crystal	symmetry	theory	mean atomic volume [Å³ per atom]	lab value
VReF₆	#83	r²SCAN+U	15.3	-
double perovskite Ba₂NiMoO₆	-	DFT-HSE06	13.0	volume 13.03 Å³/atom (diffraction)